Calculations on MgGeSe₂ (space group P3̄m1) with PET-OMAD-S (machine-learned potential) yield a volume of 21 Å³ per atom.

Calculations on Hg₃Zn₃Se₄Te₂ (space group Cm) (at 2 GPa) with PBEsol yield a lowest optical phonon at the zone centre (negative if imaginary) of 14.74 cm⁻¹.

Calculations on intermetallic Cr₂Ni (space group Fmmm) with HSE06 yield a calculated band gap of 0.0 eV.

Calculations on TaNbAs₂P₂ (space group P1̄) with TM yield a volume of 17 Å³ per atom.

With HSE06, we obtain for intermetallic WRuPtPd (space group Pmmm) an energy of formation of -0.1 eV per atom.

Calculations on CuIn2PSe2 (space group I-4m2) with sX-LDA yield a mean electron mass of 0.08 electron masses.

Calculations on intermetallic ScTiMn₄ (space group F4̄3m) with r²SCAN (remark: doubtful; without LO-TO splitting) yield a top optical phonon of 352 cm⁻¹.

Calculations on MgNb2Ni3 (space group P4/mmm) with PET-OMat-S (machine-learned potential) yield a shear modulus (Hill average) of 55.77 GPa, a Young's modulus (Hill average) of 147.4 GPa, an elastic constant C11 of 218.5 GPa, an elastic constant C12 of 80.94 GPa, an elastic constant C13 of 114.8 GPa and an elastic constant C33 of 182.9 GPa.

Calculations on RbBe₃ZnPAs₂ (space group Pmm2) with HSE06 yield a calculated band gap of 1.1 eV.

Calculations on indium gallium aluminum arsenide (InGa₂AlAs₄) (space group Amm2) (-2% uniaxial strain along [100]) with PBEsol yield a volume of 24 Å³ per atom.

With r²SCAN, we obtain for barium hexafluoroiridate(IV) (space group R3̄m) a volume of 15 Å³ per atom. Measurements on BaIrF6 (R-3) find a volume of 14.38 Å³/atom (293 K, diffraction).

With PET-MAD-S 1.6 (machine-learned potential), we obtain for intermetallic Zr₂TiNb₆ (space group Fmmm) (at 6 GPa) a volume of 18 Å³ per atom.

With HSE06, we obtain for Mo6B3C (space group Amm2) a volume of 11 Å³ per atom.

With PET-OMat-S+D3(BJ) (machine-learned potential), we obtain for Lu₃H₃I₂ClBr₃ (space group Cm) a lowest optical phonon at the zone centre (negative if imaginary) of 78.72 cm⁻¹.

With LDA, we obtain for LaIrGeN (space group P4/nmm) a calculated band gap of 0.0 eV.

With HSE06+D3, we obtain for mercury oxide (space group P3₂21) (remark: doubtful: two programs disagree under rVV10) a mean distance to the nearest neighbour of 2.031 Å, a shortest distance from O to its first shell of neighbours of 2.031 Å and a longest distance from O to its first shell of neighbours of 2.031 Å.